| crystal | symmetry | system | method | remark | result | experimental value |
|---|---|---|---|---|---|---|
| La2ZnSi | Fm-3m | - | r2SCAN meta-GGA | - | resistivity at 300 K 45.9 μΩ cm | - |
| InGaS3 (indium gallium sulfide) | Cmc2_1, orthorhombic | - | PBE0-1/3 | - | calculated smallest direct gap 4.203 eV | InGaS3 (P61): band gap 2.73 eV (imaging spectroscopic ellipsometry) |
| Sc3InAl2N6 (scandium indium aluminum nitride) | P-3m1, trigonal | - | r2SCAN meta-GGA | without LO-TO splitting | top optical phonon 735 cm⁻¹ | - |
| Ba3Ti2S7 | I4/mmm | at 0.5 GPa | optPBE-vdW | - | calculated band gap 0.00 eV | - |
| CdHfO3 | R3c | - | DFT (PBEsol) | - | highest zone-centre vibration of the computed cell 757.5 cm⁻¹ | - |
| SnZrSiGeO7 | P1, triclinic | - | optB88-vdW | - | calculated band gap 3.13 eV | - |
| tetracobalt nitride (Co4N) | Pm-3m, cubic | uniaxially strained by -2% along [111] | DFT (PBEsol) | - | lowest optical phonon at the zone centre (negative if imaginary) 103.4 cm⁻¹ | - |
| CuZr2Sb3 (copper zirconium antimonide) | P-4m2, tetragonal | - | HSE06 hybrid DFT | - | energy of formation -0.58 eV per atom | - |
| vanadium(III) nitride (VN) | P-62m, hexagonal | - | TPSS | - | calculated band gap 0.00 eV | VN (NaCl type, Fm-3m): band gap 0 eV (a metal, no gap) |
| Co-Cu-Pd compound CoCu2Pd2 | P3m1, trigonal | pressurized to 16 GPa | DFT (PBEsol) | - | net moment 0.48 μB per atom | - |
| Mg5TaO6 (magnesium tantalum oxide) | C2/m, monoclinic | - | r2SCAN meta-GGA | doubtful: a missing or small moment may come from starting with too little spin, or none | energy of formation -2.41 eV per atom | - |
| alpha-stannous sulfide | Pnma, orthorhombic | -2.25% biaxial strain parallel to (001) | DFT (PBEsol) | doubtful: it relaxed to a cell whose proportions differ from the given one's by over 8% | energy relative to the unstrained cell 4.609 meV/atom; mean in-plane stress, positive in tension -1.366 GPa | - |
| Zn3SSe2 | I-4m2 | - | HSE06 hybrid DFT | - | calculated smallest direct gap 2.664 eV | - |
| Sc4InN5 (scandium indium nitride) | Immm, orthorhombic | - | DFT (PBEsol) | - | density 5.276 g/cm³; mean distance to the nearest neighbour 2.223 Å; lattice constant a 3.198 Å; lattice constant b 4.512 Å; lattice constant c 15.91 Å; mean distance from the In site to its 6 nearest neighbours 2.299 Å | - |
| KMgBO3 | C2/c, monoclinic | - | DFT-LDA | - | calculated band gap 4.68 eV | - |
| Ra2YSbO6 | Fm-3m, cubic | - | r2SCAN meta-GGA | - | elastic Debye temperature 430.0 K | - |